Calculated properties

crystal  symmetry  system  measured  functional  remark  result
α-Si₃N₄  P31c  uniaxial strain ∥ [11-20]: +0.8%  unstrained Si3N4 (α, P31c): a = 7.76, c = 5.62 Å, density = 3.19 g/cm³  DFT (PBE)  -  cell length a 7.835 Å; unit-cell edge length c 5.669 Å; mass density 3.076 g/cc; mean nearest-neighbour distance 1.747 Å; minimum distance from N to its nearest neighbors 1.739 Å; maximum first-shell N–neighbour separation r_max 1.768 Å
CoFe  R-3m  uniaxial strain ∥ [0001]: -0.75%  unstrained CoFe (wairauite, Pm-3m): density = 8.2 g/cm³  DFT (PBEsol)  -  cell length a 2.496 Å; unit-cell edge length c 11.99 Å; mass density 8.841 g/cc; mean nearest-neighbour distance 2.464 Å; minimum distance from Co to its nearest neighbors 2.464 Å; maximum first-shell Co–neighbour separation r_max 2.496 Å
Cd₃Sn₃SSe₅  P3m1  -  -  PBE+D3  -  conduction-band effective mass 0.74 m0
TiPdAgAl  F-43m  -  -  DFT (PBEsol)  -  mass density 7.849 g/cc; mean nearest-neighbour distance 2.708 Å; cell length a 6.255 Å; ⟨d⟩ from the Al site to its 8 NNs 2.708 Å
ordered In₀.₅Al₀.₅Sb  P-4m2  biaxial ε_∥ = +0.5%, (001) plane  -  PET-OMat-S (machine-learned potential)  -  mean atomic volume 33 A^3/atom
CaH2  Fm-3m  -  CaH2 (Pnma): volume = 11.98 Å³/atom (diffraction)  PET-MAD-S 1.6 (machine-learned potential)  -  mean atomic volume 13 A^3/atom
MnPd₃O₄  Pm-3n  -  -  PBE+U  -  E_form -1.1 eV atom⁻¹
ordered Ga₁.₅Al₀.₅O₃  Cm  biaxial ε_∥ = +1%, (100) plane  Ga1.5Al0.5O3 (alloy, monoclinic beta, C2/m): band gap = 5.15 eV (film, XPS energy loss onset)  PBE+SOC  -  calculated bandgap energy 2.3 eV
PdNi  Pmmn  spins ferromagnetic  -  revPBE  -  DOS within ~0.4 eV of E_F 1.465 states/eV per atom; DOS spin polarization near E_F -67.45 %; largest local magnetic moment (spin contribution) 0.832 Bohr magnetons
La₂Ag₄TlCd  P4/mmm  -  -  r2SCAN meta-GGA  -  DOS within ~0.2 eV of E_F 0.655 states/eV per atom
K₆TaNbSe₈  R3  -  -  DFT (PBEsol)  -  orientationally averaged effective hole mass (harmonic average) 1.088 m0
CuO  P63mc  -  CuO (C2/c): volume = 10.13 Å³/atom (diffraction)  DFT (PBEsol)  -  mean atomic volume 11 A^3/atom
NiGe  F-43m  -  -  DFT-LDA  -  DOS within ~0.2 eV of E_F 0.500 states/eV per atom; mean Fermi speed 8.180 10⁵ m/s; energy relative to the Pm-3m phase 419.9 meV atom⁻¹
Sr₂TiMnO₆  Fm-3m  biaxial ε_∥ = -1.2%, (001) plane  -  DFT-LDA  doubtful: the cell may not be fully relaxed  orientationally averaged effective hole mass (harmonic average) 2.613 m0; strain energy 4.618 meV atom⁻¹; average in-plane stress (σ_xx + σ_yy)/2 (tensile > 0) -5.415 GPa
SnGeSSe  Pmc21  -  -  rVV10  -  mean atomic volume 26 A^3/atom
Pd₃P₂S₈  P-3m1  uniaxial strain ∥ [1-100]: -3%  -  GLLB-SC  -  conduction-band effective mass 1.11 m0
ordered Hf₀.₂₅Zr₀.₇₅O₂  I-42m  under an applied pressure of 6 GPa  -  DFT (PBEsol)  -  cell length a 5.024 Å; unit-cell edge length c 10.21 Å; mass density 7.480 g/cc; mean nearest-neighbour distance 2.068 Å; minimum distance from Hf to its nearest neighbors 2.063 Å; maximum first-shell Hf–neighbour separation r_max 2.063 Å
PbSiGe2  P3m1  -  -  DFT (PBEsol)  -  DOS within ~0.2 eV of E_F 0.211 states/eV per atom; mean Fermi speed 4.344 10⁵ m/s
CaH₄ZnO₄  -  two-dimensional crystal, biaxial strain ε_∥ = -1%  -  DFT (PBE)  -  ionization potential (IP) 4.3 eV
GeSb₂S₂Te₂  -  two-dimensional crystal, biaxial strain ε_∥ = +1.6%  -  r2SCAN meta-GGA  -  orientationally averaged effective hole mass (harmonic average) 1.562 m0
PbCdTe₂  R-3m  -  -  DFT-LDA  -  mean atomic volume 29 A^3/atom
2H-SiC  P6₃mc  initial structure: wurtzite  SiC (cubic, F-43m): smallest direct gap = 6.0 eV (300 K)  MS2  -  calculated direct band gap 4.363 eV
Tl₂BiSbTe₄  C2/m  -  -  r2SCAN meta-GGA  -  mean atomic volume 35 A^3/atom
MoSeTe  P-6m2  biaxial ε_∥ = +0.75%, (0001) plane  -  rev-vdW-DF2  -  strain along the (0001) plane normal -0.331 %